{"formula": "Fe₃Co₃S₈", "sg": "R3̄m, No. 166", "case": "+3% biaxial strain in the (0001) plane", "xc": "DFT (PBE)", "remark": "doubtful", "net magnetic moment μ [μB/atom]": 0.25}
{"formula": "LaMnCu₅", "sg": "Pnma, No. 62", "xc": "DFT (PBE)", "net magnetic moment μ [μB/atom]": 0.59}
{"formula": "MnN", "sg": "I4/mmm, No. 139", "xc": "revPBE", "net magnetic moment μ [μB/atom]": 0.00}
{"formula": "Ir₃MnN", "sg": "Pm3̄m, No. 221", "xc": "DFT (PBE)", "remark": "not the ground state", "net magnetic moment μ [μB/atom]": 0.95}
{"formula": "B2 NiAl", "sg": "Pm-3m", "case": "on the lattice of NiMn", "xc": "RPBE", "net magnetic moment μ [μB/atom]": 0.00}
{"formula": "VO2", "sg": "I41/amd", "xc": "SCAN", "net magnetic moment μ [μB/atom]": 0.33}
{"formula": "Mn₂Fe₂Ni", "sg": "Fmm2, No. 42", "xc": "DFT (PBE)", "net magnetic moment μ [μB/atom]": 1.41}
{"formula": "HfVO₄", "sg": "Pmc2₁, No. 26", "case": "+1% uniaxial strain along [001]", "xc": "HSE03", "net magnetic moment μ [μB/atom]": 0.17}
{"formula": "NiV₂O₆", "sg": "C2/m, No. 12", "xc": "DFT (LDA)", "net magnetic moment μ [μB/atom]": 0.22}
{"formula": "Y₂Co₂Al₂O₉", "sg": "Pbam, No. 55", "xc": "DFT (r2SCAN)", "net magnetic moment μ [μB/atom]": 0.00}
{"formula": "Bi₂MnAlO₆", "sg": "P4/mmm, No. 123", "case": "at 8 GPa", "xc": "DFT (PBE)", "remark": "doubtful", "net magnetic moment μ [μB/atom]": 0.36}
{"formula": "L10 NiFe", "sg": "P4/mmm", "case": "+1% biaxial strain in the (001) plane", "xc": "DFT (PBE)", "net magnetic moment μ [μB/atom]": 1.68, "measured": "unstrained Fe0.5Ni0.5 (alloy, Fm-3m): saturation moment per atom 1.65 μB (magnetisation)"}
{"formula": "AgV₂Sb₃", "sg": "P4̄m2, No. 115", "case": "on the lattice of AgHf2Sb3", "xc": "DFT (PBE)", "net magnetic moment μ [μB/atom]": 0.43}
{"formula": "CaFeV₃O₈", "sg": "Cmc2₁, No. 36", "xc": "PBE+U", "net magnetic moment μ [μB/atom]": 0.23}
{"formula": "Mn₃IrC", "sg": "P4̄m2, No. 115", "case": "on the lattice of Mn3IrN", "xc": "DFT (r2SCAN)", "net magnetic moment μ [μB/atom]": 0.00}
{"formula": "Sr₂CoMnO₅", "sg": "Ima2, No. 46", "xc": "PBE+U", "net magnetic moment μ [μB/atom]": 0.01}
{"formula": "TiFeCoNi", "sg": "P4mm, No. 99", "case": "on the lattice of TiFeCoPt", "xc": "WC", "net magnetic moment μ [μB/atom]": 0.86}
{"formula": "Co₃Ru", "sg": "P6̄m2, No. 187", "xc": "DFT (PBEsol)", "net magnetic moment μ [μB/atom]": 1.00}
{"formula": "fluorite PrO₂", "sg": "Fm3̄m, No. 225", "case": "at 8 GPa", "xc": "HSE03", "net magnetic moment μ [μB/atom]": 0.33}
{"formula": "orthorhombic FeSe", "sg": "Cmme, No. 67", "case": "+1.5% biaxial strain in the (001) plane", "xc": "rVV10", "net magnetic moment μ [μB/atom]": 0.00}
{"formula": "Nb2MoVO8", "sg": "Pm", "xc": "revTPSS", "net magnetic moment μ [μB/atom]": 0.18}
{"formula": "TiPTe₃", "case": "2D sheet", "xc": "DFT (PBEsol)", "remark": "doubtful", "net magnetic moment μ [μB/atom]": 0.21}
{"formula": "Co₃AgCuIn", "sg": "P6̄m2, No. 187", "case": "at 2.5 GPa", "xc": "DFT (PBEsol)", "remark": "doubtful", "net magnetic moment μ [μB/atom]": 0.69}
{"formula": "PdCo₇Si₄", "sg": "Pmm2, No. 25", "xc": "DFT (PBEsol)", "net magnetic moment μ [μB/atom]": 0.12}